Calculated properties

Au₂GeTe₃ (Imm2, No. 44)
functional: PBEsol
electronic density of states near the Fermi level (within about 0.2 eV): 0.252 states/eV per atom

Na₂LaYSe₄ (P2/m, No. 10)
functional: r²SCAN
remark: doubtful
average electron effective mass: 0.55 m_e

tetragonal BiOBr
functional: HSE06+BSE
index of refraction n at a wavelength of 589 nm accounting for electron-hole attraction: 2.669
experiment: BiOBr (layered BiOBr, P4/nmm): refractive index 2.2 (nanostructure, at 1550 nm, in the basal plane, spectral ellipsometry)

LiBi4Nb3O14 (C2/c)
functional: LDA
average electron effective mass: 1.14 m_e

HfGe (P6₃/mmc, No. 194)
functional: r²SCAN
remark: doubtful: two programs disagree under PBEsol
average volume per atom: 20.7 Å³ per atom

KLi2IrH6 (P-3m1)
functional: HSE06
theoretical lowest direct bandgap: 3.813 eV

Nb₃W₆Ta₂Mo (Immm, No. 71)
functional: HISS
electronic density of states near the Fermi level (within about 0.4 eV): 0.544 states/eV per atom

SiGe₂N₄ (P2₁/m, No. 11)
functional: LDA
theoretical band gap: 3.00 eV

SeS (P1, No. 1), under 3 GPa
functional: MGGAC
remark: doubtful
direction-averaged hole mass mh (harmonic mean): 0.480 m_e

HfNbS₄ (C2/m, No. 12)
functional: r2SCAN+D3(BJ)
average of the 6 shortest interatomic distances from the Nb site: 2.485 angstrom

ScCu₂GeP (I4mm, No. 107)
functional: MS-B86bl
theoretical band gap: 0.00 eV

Ag4CuNiSn2 (Pm), +1% uniaxial strain along [100], other dimensions held
functional: PET-OMat-S (machine-learned potential)
energy relative to the unstrained structure: 0.472 meV per atom
applied uniaxial stress (σ > 0 for tension): 0.822 GPa

InGa₃Al₃Sb₇ (R3m, No. 160)
functional: HSE03+SOC
theoretical lowest direct bandgap: 0.343 eV
direction-averaged hole mass mh (harmonic mean): 0.106 m_e

ScSn₂TaO₆ (Fm3̄m, No. 225)
functional: TPSS
average volume per atom: 13.4 Å³ per atom

NbFe₄Co (F4̄3m, No. 216)
functional: r²SCAN
remark: doubtful
lowest zone-centre optic mode frequency (negative when imaginary): -169.7 1/cm

Ti₂Pd₃NiGe₃ (Amm2, No. 38), (001)-plane biaxial strain: -1.5%
functional: PBEsol
average volume per atom: 14.6 Å³ per atom

V3Mn2ReCo3Pt3 (P-1), +1.5% biaxial strain in the (100) plane
functional: optPBE-vdW
remark: doubtful
electronic density of states near the Fermi level (within about 0.4 eV): 0.867 states/eV per atom
spin polarization near the Fermi level: -3.62 %
largest local magnetic moment (spin contribution): 2.275 μ_B

Na2ScTiS4 (P2/m)
functional: PBEsol+U+SOC
remark: doubtful: the run may have ended in a false, metastable or unconverged electronic or spin state
electronic density of states near the Fermi level (within about 0.2 eV): 0.384 states/eV per atom

CuGe₄Se₅ (Immm, No. 71)
functional: r²SCAN
ΔHf: -0.13 eV per atom

TaTi₃C₄ (Pm3̄m, No. 221)
functional: PET-MAD-S 1.6 (machine-learned potential)
remark: without LO-TO splitting
ω_max(Γ): 588 1/cm

Al₃N₂Sb (Immm, No. 71)
functional: LDA
remark: doubtful: it relaxed to a cell whose proportions differ from the given one's by over 8%; without LO-TO splitting
ω_max(Γ): 641 1/cm

Na₃Mn₂AsO₆ (C2/m, No. 12)
functional: HSE06
ΔHf: -1.75 eV per atom

ordered Sn₀.₅Si₀.₅C₇ (R3m, No. 160)
functional: PET-MAD-S 1.6 (machine-learned potential)
c11: 735.0 GPa
c12: 123.6 GPa
c13: 40.66 GPa
c33: 411.8 GPa
c44: -496.6 GPa

Ti5Ni3 (P4/mmm), +2.4% biaxial strain in the (001) plane
functional: r²SCAN
a-axis lattice constant: 3.047 angstrom
cell parameter along the c axis: 12.41 angstrom
density ρ: 5.985 g/cm³
nearest-neighbor distance averaged over all atoms: 2.609 angstrom
minimum first-shell distance around Ti: 2.563 angstrom
longest Ti–X distance (X = first-shell neighbor): 3.262 angstrom